DFT results

Ge4 S3 Se1 Te4 (#156)
functional: GGA-PBE
remark: doubtful: it includes the strain energy of another functional's geometry
E<sub>f</sub>: 0.0 eV/atom

NbWTe4, sheet, +1% biaxial strain in its plane
functional: PET-OMat-S (machine-learned potential)
lowest ω<sub>opt</sub>(Γ) (< 0 if imaginary): 61.34 cm-1

In3 O6 Sc1 (#8), using the ScGa<sub>3</sub>O<sub>6</sub> cell parameters
functional: GGA-PBEsol
directional harmonic mean hole mass ⟨1/m<sub>h</sub>*⟩⁻¹: 1.505 mₑ

tetragonal GeO<sub>2</sub>, ε<sub>biax</sub> = +1% in the (001) plane
functional: PET-OMat-S (machine-learned potential)
energy relative to the unstrained structure: 1.776 meV atom⁻¹
average of the two in-plane principal stresses (tension taken as positive): 2.814 GPa

Ru3 Ta1 (#221)
functional: r2SCAN meta-GGA
mean density of states in a window of roughly ±0.2 eV centred on E<sub>F</sub>: 1.058 states/eV per atom
Fermi velocity averaged over the Fermi surface: 5.065 10⁵ m/s

V3S2 (R32)
functional: WC
mean density of states in a window of roughly ±0.2 eV centred on E<sub>F</sub>: 1.224 states/eV per atom

Cr1 N3 Nb1 Zr1 (#107)
functional: SevenNet-0 (machine-learned potential)
remark: not the ground state
average volume per atom: 11 Å³/atom

TiMoS2Te2 (P-6m2), -1.5% biaxial strain in the (0001) plane
functional: PBE+D3(BJ)
out-of-plane strain normal to (0001): 1.089 %

As1 In1, +2% [001] uniaxial strain
functional: GFN1-xTB (tight binding)
energy relative to the unstrained structure: 0.886 meV atom⁻¹
uniaxial stress (+ tensile, − compressive): 0.551 GPa

cinnabar-type CdTe (#152), ε<sub>biax</sub> = -3% in the (10-10) plane
functional: GGA-PBE
average of the two in-plane principal stresses (tension taken as positive): -2.102 GPa

ScAl5N6 (R32), on the lattice of GaAl5N6
functional: GGA-PBE
average nearest-neighbour interatomic distance: 1.893 Å
average distance from the Sc site to its 5 nearest neighbors: 2.100 Å

Al1 As1 Ga1 P1 (#8)
functional: GGA-PBEsol
average volume per atom: 21 Å³/atom

O5 Sn1 W1 (#6)
functional: PET-OMAD-S+D3(BJ) (machine-learned potential)
lowest ω<sub>opt</sub>(Γ) (< 0 if imaginary): -90.19 cm-1

Ca1 O4 Sr1 Ti1 (#107), -3% biaxial strain in (001), no Poisson relaxation
functional: GGA-PBE
remark: doubtful
m<sub>e</sub>*: 0.57 mₑ

Cd1 S3 Zn2 (#156)
functional: PET-OMat-S+D3(BJ) (machine-learned potential)
average volume per atom: 21 Å³/atom

TiF2Br2 (Cmmm), +1% biaxial strain in the (010) plane
functional: DFT-LDA
computed minimum direct band gap: 0.495 eV

Mo1 Se1 Te1 (#186), ε<sub>biax</sub> = +0.5% in the (0001) plane
functional: B3PW91
computed minimum direct band gap: 2.203 eV

C1 N3 Ta2 W2 (#44), -1.2% [100] uniaxial strain
functional: SevenNet-0 (machine-learned potential)
energy relative to the unstrained structure: 1.785 meV atom⁻¹
uniaxial stress (+ tensile, − compressive): -4.431 GPa

Al1 Ga2 Lu1 O6 (#8)
functional: r2SCAN meta-GGA
E<sub>f</sub>: -2.7 eV/atom

rock salt TaC (#225), +0.75% [111] uniaxial strain
functional: GGA-PBEsol
average volume per atom: 11 Å³/atom
measured: unstrained TaC (Fm-3m): volume 11.04 Å³/atom (diffraction)

B5 In1 N6 (#38)
functional: PBE+D3(BJ)
remark: doubtful: the gap is so narrow that the bands may be inverted
directional harmonic mean hole mass ⟨1/m<sub>h</sub>*⟩⁻¹: 0.851 mₑ

Hf1 O3 Pb1 (#160), ε<sub>biax</sub> = +2% in the (0001) plane
functional: GGA-PBE
unit cell dimension a: 5.997 Å
c-axis length: 7.205 Å
D<sub>calc</sub>: 9.628 g/cm^3
average nearest-neighbour interatomic distance: 2.139 Å
shortest O–X distance (X in the first shell): 2.055 Å
longest O bond length in the first coordination shell: 2.181 Å

Cd1 S2 Zn1 (#160)
functional: r2SCAN meta-GGA
D<sub>calc</sub>: 4.485 g/cm^3
average nearest-neighbour interatomic distance: 2.385 Å

Ba3 Hf1 O9 Zr2 (#65), ε<sub>biax</sub> = +0.5% in the (001) plane
functional: GGA-PBE
longest O bond length in the first coordination shell: 2.133 Å
out-of-plane strain normal to (001): -0.265 %

As2 Au1 Ba1 In1 (#156), +1.5% [0001] uniaxial strain
functional: MACE-MPA-0 (machine-learned potential)
average volume per atom: 29 Å³/atom

As1 Se3 Tl3 (#160), under 2 GPa
functional: r2SCAN meta-GGA
average volume per atom: 28 Å³/atom
measured: As1 Se3 Tl3 (R3m) at ambient pressure: volume 28.50 Å³/atom (diffraction)

Cr1 O7 Si2 Sr1 (#63)
functional: PBE+U
unit cell dimension a: 5.368 Å
b: 14.81 Å
c-axis length: 7.112 Å

Al1 Ga2 In3 N6 (#157)
functional: GGA-PBE
average volume per atom: 14 Å³/atom

C1 Cr1 Hf1 N1 (#123)
functional: MACE-MPA-0 (machine-learned potential)
K<sub>0</sub>: 242 GPa

In1 Mn2 Sb1 (#187)
functional: rSCAN
remark: doubtful: it includes the strain energy of another functional's geometry
E<sub>f</sub>: 0.0 eV/atom

O9 S1 W2 (#65)
functional: GGA-PBE
remark: doubtful
mean density of states in a window of roughly ±0.4 eV centred on E<sub>F</sub>: 0.156 states/eV per atom

Hf1 S1 Te1, 2D sheet, in-plane ε<sub>xx</sub> = ε<sub>yy</sub> = +1.2%
functional: GGA-PBEsol
remark: without LO-TO splitting
ω<sub>max</sub>(Γ): 285 cm-1